r²SCAN run on calcium lanthanum tantalum oxide Ca2LaTaO6 [C2/m], shear strain of +1.12% between the [100] and [010] directions finished: frequency of the lowest Γ-point optical mode (negative values denote imaginary frequencies) = -37.05 cm-1, direction-averaged optical dielectric constant = 4.116, zero-frequency electronic refractive index (directional average) = 2.029
PET-OMAD-S (machine-learned potential) run on face-centered cubic Pt finished: Hill-averaged shear modulus GH = 39.67 GPa, aggregate Young's modulus Y (VRH) = 113.3 GPa, elastic stiffness constant C11 = 296.9 GPa, elastic stiffness constant C12 = 246.9 GPa, elastic stiffness constant C44 = 54.09 GPa, Poisson's ratio νH in the Hill approximation = 0.428 [experimental value: shear modulus 63.7 GPa (single crystal, 300 K, inelastic X-ray scattering), Young's modulus 167 GPa (thin rod), C11 348.7 GPa (single crystal, 300 K, inelastic X-ray scattering), C12 254 GPa (fcc), C44 73.4 GPa (single crystal, 300 K, inelastic X-ray scattering), Poisson's ratio 0.39 (298 K)]
r²SCAN run on B2 CoGa [Pm-3m] finished: near-Fermi-level density of states (DOS, window half-width ≈ 0.2 eV) = 0.631 states/eV per atom, avg. Fermi velocity vF = 2.635 10⁵ m/s, Hill-averaged shear modulus GH = 82.92 GPa, aggregate Young's modulus Y (VRH) = 218.7 GPa, elastic stiffness constant C11 = 261.5 GPa, elastic stiffness constant C12 = 171.4 GPa
HSE run on Au [R-3m] finished: near-Fermi-level density of states (DOS, window half-width ≈ 0.2 eV) = 0.250 states/eV per atom, avg. Fermi velocity vF = 15.07 10⁵ m/s
GGA-PBEsol run on ZnPd2Cu [Fm-3m], -0.8% biaxial strain in the (110) plane finished: V/N = 13.2 Å3/atom
r²SCAN run on Mo4CuGa [I422] finished: density ρ = 9.629 g/cm^3, average nearest-neighbor distance ⟨dNN⟩ = 2.467 Å, lattice parameter a = 5.982 Å, lattice constant c = 4.983 Å, mean distance between the molybdenum site and the 15 closest atoms = 2.942 Å
WC run on intermetallic TaRhPtCu [F-43m] finished: V/N = 14.6 Å3/atom
PET-MAD-S 1.6 (machine-learned potential) run on MgCdSi2P4 [I-4], -2.4% biaxial strain in the (001) plane (remark: without LO-TO splitting) finished: ω_max(Γ) = 479 cm-1